Compound & Symmetry & Method & Theoretical bandgap [eV] & experiment \\
\hline
MgF$_{2}$·2H$_{2}$O & No. 12 & r²SCAN+rVV10 & 6.29 & - \\
Cs$_{3}$NaMn$_{2}$Cl$_{9}$ & No. 164 & hybrid DFT (HSE06) & 0.00 & - \\
Cs$_{2}$MgZn$_{2}$Se$_{4}$ & No. 12 & r²SCAN+rVV10 & 2.77 & - \\
La5RhS4 & I4/mmm & hybrid DFT (HSE06) & 0.00 & - \\
rhombohedral Li7USe6 (lithium uranium selenide) & R3 & hybrid DFT (HSE06) & 2.32 & - \\
TlSrPuCl$_{6}$ & No. 163 & hybrid DFT (HSE06) & 3.63 & - \\
Ag3Mg2(PO4)3 & C2/c & hybrid DFT (HSE06) & 1.11 & - \\
MnGeOTe & No. 11 & hybrid DFT (HSE06) & 1.31 & - \\
RbAgYBr6 & C2 & hybrid DFT (HSE06) & 1.20 & - \\
HfCuAg & No. 129 & DFT (r2SCAN) & 0.00 & - \\
La$_{2}$PtSi$_{2}$ & No. 12 & DFT (r2SCAN) & 0.00 & - \\
TlMgSbCl$_{6}$ & No. 149 & hybrid DFT (HSE06) & 3.85 & - \\
Eu(NH$_{3}$)$_{2}$(BH$_{4}$)$_{2}$ & No. 60 & hybrid DFT (HSE06) & 3.43 & - \\
Sr$_{2}$PtH$_{6}$ & No. 64 & hybrid DFT (HSE06) & 2.05 & - \\
umangite (Cu$_{3}$Se$_{2}$) & - & hybrid DFT (HSE06) & 0.00 & - \\
CsGeP & No. 186 & hybrid DFT (HSE06) & 0.77 & - \\
LiO2 & P21/c & hybrid DFT (HSE06) & 1.70 & - \\
KLiPaS$_{3}$ & No. 63 & DFT (r2SCAN) & 0.83 & - \\
FeIn$_{2}$S$_{4}$ (iron diindium tetrasulfide) & No. 121 & r²SCAN+rVV10 & 0.48 & FeIn2S4 (alloy, Fd-3m): band gap 1.46 eV (20 K, optical transmission) \\
Au3In2Sb & Immm & hybrid DFT (HSE06) & 0.00 & - \\
ZnCo$_{4}$O$_{8}$ & No. 12 & hybrid DFT (HSE06) & 2.35 & - \\
AcGeSbO$_{6}$ & No. 163 & hybrid DFT (HSE06) & 5.18 & - \\
K5AuF8 & I-4 & hybrid DFT (HSE06) & 3.79 & - \\
BaCo$_{2}$V$_{2}$O$_{8}$ (barium cobalt vanadate) & No. 148 & hybrid DFT (HSE06) & 3.57 & - \\